DFT results

C2 Ge7 Sn1 (I-4m2, tetragonal), (100) facet, t<sub>film</sub> = 3.7 Å | HSE (remark: doubtful) | vacuum work function 4.13 eV
Cd1 K2 S4 Sn1 (C2, monoclinic), (100) facet, t<sub>film</sub> = 7.1 Å | HSE | mean nearest-neighbour (NN) spacing 2.603 angstrom | z<sub>max</sub> − z<sub>min</sub> of the slab's atomic positions 5.971 angstrom | shortest interatomic distance 2.317 angstrom
B1 Ca1 Co2 P1 (I4mm, tetragonal) | GGA-PBEsol | density of states N(E) averaged over approximately E<sub>F</sub> ± 0.2 eV 0.384 states/eV per atom | VRH shear modulus G 81.79 GPa | Hill-averaged Young's modulus 192.0 GPa | C<sub>11</sub> 280.8 GPa | C<sub>12</sub> 84.94 GPa | C<sub>13</sub> 54.54 GPa
La1 O2 (Amm2, orthorhombic), (010) facet, t<sub>film</sub> = 7.4 Å | HISS | theoretical bandgap energy 3.57 eV
Ba2Ag2Se3 (P-1), Pb substituting for Ag (site 2 of 2), 1 in 8 | GGA-PBEsol | total spin moment per cell 0.999 Bohr magnetons | largest atomic spin magnetic moment 0.180 Bohr magnetons
A-type yttria | r2SCAN+D3(BJ) | mean atomic volume 13.4 Å^3/atom [expt.: Y2O3 (Ia-3): volume = 14.91 Å³/atom (diffraction)]
In2Sb4Te9 (Cm), sheet, 2 layers | vdW-DF (remark: doubtful) | CBM depth below vacuum 4.67 eV
As4 Cu3 Pt1 Sr2 (P-4m2, tetragonal), lead substitutional on arsenic (site 2 of 3), with 12.5% lead | r²SCAN | unit-cell edge length a 4.414 angstrom | lattice parameter c 10.05 angstrom | average bond length at the dopant site (4 nearest neighbors) 2.693 angstrom | per-atom volume change ΔV/V<sub>0</sub> 3.381 %
Cd2 S3 Zn1 (Cm, monoclinic) | r²SCAN | theoretical bandgap energy 1.76 eV
lithium thioantimonate (Pmn2<sub>1</sub>, orthorhombic) | r²SCAN (remark: doubtful: it includes the strain energy of another functional's geometry) | E<sub>f</sub> -1.02 eV atom⁻¹
Al1 Co1 Mn2 (F-43m, cubic) | r²SCAN | largest atomic spin magnetic moment 3.663 Bohr magnetons
Ni2 S1 Se2 Sn1 (C2/m, monoclinic) | SevenNet-l3i5 (machine-learned potential) | isotropic aggregate V<sub>S</sub> 1.595 km/s | Debye temperature Θ<sub>D</sub> from the average sound velocity 198.1 K